Computed values

GeCuTe2 [P4/mmm]
functional: DFT (r2SCAN)
calculated bandgap energy: 0.00 eV

ordered Ga$_{0.5}$Al$_{0.5}$As [F$\bar{4}$3m, No. 216]
functional: DFT-PBE
calculated bandgap energy: 0.82 eV

ordered Mg$_{0.2}$Zn$_{0.8}$O [R3m, No. 160]
functional: DFT-PBE
calculated bandgap energy: 0.93 eV
measured: Mg0.2Zn0.8O (wurtzite, P63mc): band gap = 3.58 eV (film, 300 K, UV-Vis transmittance and reflectance)

Hg2 Pb3 S3 Se2 [R3m, No. 160]
functional: HSEsol
calculated bandgap energy: 0.39 eV

Al2 Ga1 In1 P4 [P$\bar{4}$2m, No. 111], -3.6% [001] uniaxial strain, lateral dimensions fixed
functional: HSE06@PBE
calculated bandgap energy: 2.19 eV

Mo1 S1 Te3 W1 [P3m1, No. 156], under uniaxial strain of +2% in the [1$\bar{1}$00] direction
functional: HSE06@PBE
calculated bandgap energy: 0.72 eV

Li8SnO6 [R-3]
functional: PBE+U
calculated bandgap energy: 3.48 eV

N1 S1 Ta1 [P2$_1$/c, No. 14]
functional: MS2
calculated bandgap energy: 0.28 eV

Sc2AgTiN4 [P-6m2]
functional: vdW-DF-C09
calculated bandgap energy: 0.00 eV

lead metastannate [Pm$\bar{3}$m, No. 221], in the PbTiO$_3$ lattice
functional: HSEsol
calculated bandgap energy: 4.02 eV
measured: unstrained PbSnO3 (Fd-3m): band gap = 2.8 eV (powder, UV-vis diffuse reflectance)

Br2 P2 Pt1 Zr1 [Pm, No. 6]
functional: rVV10
calculated bandgap energy: 0.00 eV

B4 Co1 Fe3 [Pm, No. 6], +2% [001] uniaxial strain, lateral dimensions fixed
functional: DFT-PBEsol
calculated bandgap energy: 0.00 eV

LiTiPt2 [Fm-3m]
functional: DFT-PBEsol
calculated bandgap energy: 0.00 eV

C1 Hf1 Mo2 N2 [P3m1, No. 156]
functional: DFT-PBE
calculated bandgap energy: 0.00 eV

Fe1 Rh1 [Pm$\bar{3}$m, No. 221], in the CoFe lattice
functional: AM05
calculated bandgap energy: 0.00 eV

SnSi2O6 [C222]
functional: HSE06@PBE
calculated bandgap energy: 4.99 eV

ordered Hf$_{0.625}$Zr$_{0.375}$N [Cm, No. 8], under uniaxial strain of -3% in the [010] direction
functional: DFT-PBEsol
calculated bandgap energy: 0.00 eV

Se8 Ta1 Ti1 Zr2, freestanding sheet
functional: GFN1-xTB (tight binding)
calculated bandgap energy: 0.00 eV

ordered GaSe$_{0.5}$S$_{0.5}$ [P$\bar{6}$m2, No. 187]
functional: HSE06@PBE
calculated bandgap energy: 1.87 eV

Mg1 Na2 Se2 [Ibam, No. 72], under uniaxial strain of +2.4% in the [001] direction
functional: DFT-PBEsol
calculated bandgap energy: 2.07 eV

Cd1 Mg1 S1 Se1 [R3m, No. 160]
functional: r²SCAN+D3(BJ)
calculated bandgap energy: 1.34 eV

spinel cadmium indate [Fd$\bar{3}$m, No. 227]
functional: PBE0@PBE
calculated bandgap energy: 3.02 eV

zinc-blende ZnS [F$\bar{4}$3m, No. 216]
functional: HSE06@PBE
calculated bandgap energy: 3.40 eV
measured: band gap = 3.54 eV (zincblende, 300 K, direct)

PbFCl-type SrFCl
functional: GW (G0W0@PBE)
calculated bandgap energy: 8.67 eV